| formula | space group | case | functional | result | observed |
|---|---|---|---|---|---|
| LaY2In9 | #123 | - | DFT-r2SCAN | La 5d orbital occupancy per atom 2.5; La 5d-band center vs. E_F (occupied states) -2.17 eV; La 4f orbital occupancy per atom 0.1; La 4f-band center vs. E_F (occupied states) -1.09 eV; Y 4d orbital occupancy per atom 2.3; Y 4d-band center vs. E_F (occupied states) -2.13 eV | - |
| Tl2HgBr8 | #12 | - | r2SCAN+rVV10 | nearest-neighbour Tl–Br distance 2.53 Å; nearest-neighbour Hg–Br distance 2.79 Å | - |
| PdSe6Cl2 | #14 | - | r2SCAN+rVV10 | rigidity modulus 8.2 GPa; Young's modulus (Y) 21.8 GPa; Poisson's ratio (μ) 0.33; theoretical density 4.64 g/cm^3; bulk modulus B 18.5 GPa; elastic anisotropy index Aᵁ 10 | - |
| Sc2Au8Zn | #71 | - | DFT-r2SCAN | ħω_p (intraband, unscreened) 4.90 eV; lowest bare plasma energy over all polarisations 3.93 eV; first (lowest) plasmon energy 10.76 eV; plasmonic FOM (−Re ε/Im ε) at 633 nm 0.45; solar-weighted absorptance of an optically thick sample 37 %; VLT (10 nm film) 28 % | - |
| Ni2CrSe4 | P-1 | - | DFT-HSE06 | calculated electronic band gap 0.00 eV | - |
| Cs3Ag3Sb2 | R-3m | - | r2SCAN+rVV10 | energy above the convex hull 0.0 meV atom⁻¹; cohesive energy 2.60 eV per atom; theoretical density 5.54 g/cm^3; ΔH_f (incl. SOC) -0.419 eV per atom | - |
| Sr2Sb2Te | #139 | - | r2SCAN+rVV10 | mean Bader charge on strontium atoms 1.41 e; mean Bader charge on antimony atoms -0.67 e; mean Bader charge on tellurium atoms -1.49 e | - |
| RbAg3Te2 | #12 | - | r2SCAN+SOC | r2SCAN band gap with spin-orbit coupling 0.54 eV | - |
| Fr4HgP2 | #166 | - | r2SCAN+rVV10 | Bader volume averaged over Fr sites 47.0 Å^3; Bader volume averaged over Hg sites 34.7 Å^3; Bader volume averaged over P sites 43.2 Å^3 | - |
| tavorite vanadium fluorophosphate | - | - | GW (G₀W₀@r2SCAN) | calculated minimum direct energy gap 2.22 eV; calculated energy gap including spin-orbit interaction 2.22 eV; abs(E_VBM↑ − E_VBM↓) 1.79 eV; energy separation between the spin-up and spin-down conduction band minima 0.69 eV; spectral weight of the quasiparticle peak at the VBM 0.66; spectral weight of the quasiparticle peak at the CBM 0.67 | - |
| palladium(IV) fluoride | #13 | - | r2SCAN+rVV10 | valence-band hole effective mass at an angle of 3° to a 3.5 m_0; hole effective mass along b 4.0 m_0; hole effective mass at 3° from the normal to the ab plane 5.8 m_0 | - |
| ScCo2Ga3 | #191 | - | DFT-r2SCAN | calculated electronic band gap 0.00 eV | - |
| LaYMg | #107 | - | DFT-r2SCAN | ħω_p (intraband, unscreened) 2.72 eV; lowest bare plasma energy over all polarisations 2.19 eV; first (lowest) plasmon energy 10.58 eV; plasmonic FOM (−Re ε/Im ε) at 633 nm 0.22; solar-weighted absorptance of an optically thick sample 38 %; VLT (10 nm film) 23 % | - |
| AuSn3Sb2 | #71 | - | r2SCAN+rVV10 | absorption cross section per unit volume of a small sphere in water from 400 to 700 nm 6.8 μm²/μm³; absorption cross section per unit volume of a small sphere in water from 700 to 1350 nm 1.5 μm²/μm³ | - |
| HfCu2Zn | #225 | - | DFT-r2SCAN | Bader volume averaged over Hf sites 13.5 Å^3; Bader volume averaged over Cu sites 14.9 Å^3; Bader volume averaged over Zn sites 13.8 Å^3 | - |
| NaLi2SbBr6 | #146 | - | r2SCAN+rVV10 | effective mass of electrons 1.50 m_0 | - |
| C7H14BiNO2S2 | P21 | - | r2SCAN shifted to the HSE06 gap+SOC | long-wavelength refractive index 1.90; high-frequency dielectric constant ε_∞ 3.62; refractive index at 589 nm 1.98; zero-frequency electronic birefringence Δn(0) 0.060; birefringence Δn at 589 nm 0.068; Abbe number 16 | - |
| Tc2O5F4 | #14 | - | r2SCAN+rVV10 | average volume per atom 13.8 A^3/atom | volume 14.42 Å³/atom (133 K, diffraction) |
| Rb2PuTa2O7 | #139 | - | r2SCAN+U | ε_2^inter(3 eV) 0.41; ε_2^inter(5 eV) 0.66 | - |
| AgCo2Te4 | #227 | - | DFT-r2SCAN | D(E_F) 0.35 per eV per atom | - |
| Na2Pt(OH)6 | P-3 | - | r2SCAN+rVV10 shifted to the HSE06 gap | long-wavelength refractive index 1.76; high-frequency dielectric constant ε_∞ 3.11; refractive index at 589 nm 1.79; zero-frequency electronic birefringence Δn(0) 0.043; birefringence Δn at 589 nm 0.045; Abbe number 35 | - |
| FeAlO3 | Pnma | - | r2SCAN+U | Bader volume averaged over Fe sites 7.7 Å^3; Bader volume averaged over Al sites 3.1 Å^3; Bader volume averaged over O sites 11.2 Å^3 | - |
| Ba3SrTi4O12 | I4mm | - | DFT-r2SCAN | m_e* (DOS) 1.3 m_0; N_c at room temperature 3.7e+19 per cm³; E_CB2 − E_CB1 0.32 eV; effective mass of a hole (m*_h) 1.5 m_0; density-of-states mass m_d* for holes 3.0 m_0; effective density of states for holes at room temperature 1.3e+20 per cm³ | - |
| Ba3MgSi2O8 | P-3 | - | DFT-r2SCAN | m_e* (DOS) 2.0 m_0; N_c at room temperature 6.9e+19 per cm³; E_CB2 − E_CB1 0.00 eV; effective mass of a hole (m*_h) 5.2 m_0; density-of-states mass m_d* for holes 8.1 m_0; effective density of states for holes at room temperature 5.8e+20 per cm³ | - |
| KInGe2O6 | #15 | - | DFT-r2SCAN | calculated direct-gap volume deformation potential a_V -6.67 eV; bulk modulus B 96.4 GPa | - |
| Cs2UNp2S6 | #12 | - | r2SCAN+rVV10 | Np 5f orbital occupancy per atom 4.1; barycentre of the filled part of the Np 5f band referenced to the valence band edge E_v -0.82 eV; S 3p orbital occupancy per atom 4.6; barycentre of the filled part of the S 3p band referenced to the valence band edge E_v -3.21 eV | - |
| PdAg | #227 | - | DFT-r2SCAN | average volume per atom 15.9 A^3/atom | - |
| Cs2CuMgCl5 | #36 | - | r2SCAN+rVV10 | magnitude of the Mg quadrupole coupling constant 5.83 MHz; max. NQR freq. (Mg) 1.64 MHz | - |
| Sc2NiIr3 | #166 | - | DFT-r2SCAN | mean Bader charge on scandium atoms 1.64 e; mean Bader charge on nickel atoms -0.10 e; mean Bader charge on iridium atoms -1.06 e | - |
| Sr2NiIr2 | Immm | 193Ir Mössbauer spectrum | DFT-r2SCAN | Ir Mössbauer shift δ (w.r.t. Ir metal) 2.25 mm/s | - |
| Ti2Ni2Sn | P42/mnm | - | DFT-r2SCAN | Re ε_r at 633 nm wavelength -1.8; imaginary part of the relative permittivity at 633 nm 27 | - |
| WTeSe3I | #2 | - | r2SCAN+rVV10 | nearest-neighbour spacing d(Se–Se) 2.46 Å; nearest-neighbour Te–Se distance 2.54 Å; nearest-neighbour W–Se distance 2.55 Å; nearest-neighbour Se–I distance 3.04 Å | - |